DFT results

Compound  Symmetry  System  Method  Remark  Result  measured
β-CuCNS  P6_3mc  -  DFT-HSE06  -  volume 18 Å³ per atom  CuCNS (Pbca): volume 16.53 Å³/atom (diffraction)
RbSc5Te4Se4  Cm  (001) in-plane biaxial strain of +2.4%  DFT-HSE06  -  calculated smallest direct gap 1.663 eV  -
TiWCSi  R3m  (0001) in-plane biaxial strain of -2.4%  DFT-r2SCAN  -  lattice constant a 3.001 Å; lattice constant c 19.71 Å; density 8.809 g/cm³; mean distance to the nearest neighbour 2.242 Å; shortest distance from Ti to its first shell of neighbours 2.076 Å; longest distance from Ti to its first shell of neighbours 2.076 Å  -
Zn2Cd2SSe3  P-42_1m  -  DFT-HSE06  -  calculated band gap 2.0 eV  -
Ti2Fe2Co2AlGa  P-4m2  -  DFT-HSE06  -  calculated smallest direct gap 1.233 eV  -
RhCu2Al3  P-3m1  -  DFT-HSE06  -  density of states within about 0.2 eV of the Fermi level 0.171 states/eV per atom  -
FeNiAs  P-62m  -  WC  not the ground state  density of states within about 0.2 eV of the Fermi level 0.858 states/eV per atom; spin polarisation near the Fermi level -54.93 %; largest spin moment on one atom 1.571 μB  -
ordered Cu4Sn0.5Ge0.5  P422  under uniaxial strain of -0.5% in the [110] direction  PBEsol+SOC  -  density of states within about 0.2 eV of the Fermi level 0.280 states/eV per atom; energy relative to the unstrained cell 0.122 meV/atom; uniaxial stress, positive in tension -0.605 GPa  -
CoInAl2  Cmcm  -  r²SCAN+rVV10  -  volume 16 Å³ per atom  -
Sc4RhCu2Pb  R-3m  lattice fixed to that of Sc4RhCu2Ga  PBEsol+DMFT  -  largest lasting moment of a d shell in the paramagnet 0.032 μB; largest instantaneous moment of a d shell 1.191 μB; mass enhancement of the quasiparticles 1.004  -
SrMoF6  C2/m  -  DFT-PBEsol  -  volume 14 Å³ per atom  -
Ba2LiO2F  R-3m  -  SevenNet-0 (machine-learned potential)  -  shear modulus (Hill average) 11.84 GPa; Young's modulus (Hill average) 32.72 GPa; elastic constant C11 67.07 GPa; elastic constant C12 41.99 GPa; elastic constant C13 32.26 GPa; elastic constant C33 69.75 GPa  -
VNi3Se4  P-42m  -  PET-OMat-S (machine-learned potential)  -  bulk modulus 41 GPa  -
UBi2O6  P-3m1  -  DFT-r2SCAN  -  static dielectric constant 49  -
C24H12Cl4N4O2S8  P-1  -  optB88-vdW  -  density of states within about 0.4 eV of the Fermi level 0.080 states/eV per atom  -
Cd3ZnS4  R-3m  -  DFT-r2SCAN  -  volume 19 Å³ per atom  -
Rb2MgMnF6  Fm-3m  AFM stacking of FM (111) layers  DFT-r2SCAN  -  magnetic moment 0.0 μB per atom  -
TiNiSi2  Cmcm  -  DFT-PBEsol  -  density of states within about 0.2 eV of the Fermi level 0.297 states/eV per atom; shear modulus (Hill average) 76.62 GPa; Young's modulus (Hill average) 198.1 GPa; Poisson's ratio (Hill average) 0.293; longitudinal speed of sound in a polycrystal 7.199 km/s; transverse speed of sound in a polycrystal 3.896 km/s  -
ScNbO4  C2/c  -  SCAN+rVV10  -  energy relative to the P-4m2 structure -108.8 meV/atom  -
MgZn4Se2Te3  R3m  under uniaxial strain of -1% in the [11-20] direction  MACE-MPA-0 (machine-learned potential)  -  energy relative to the unstrained cell 0.472 meV/atom; uniaxial stress, positive in tension -0.536 GPa  -
Co7Ni2  P-31m  -  MACE-MPA-0 (machine-learned potential)  -  bulk modulus 209 GPa  -
In2B2PAs3  Cm  (010) in-plane biaxial strain of -0.75%  DFT-PBEsol  -  volume 19 Å³ per atom  -
C24H14N2O2Se2  P2_1/c  -  rVV10  -  formation energy -0.1 eV per atom  -
Pd5Al  Pmmn  -  DFT-r2SCAN  -  volume 15 Å³ per atom  -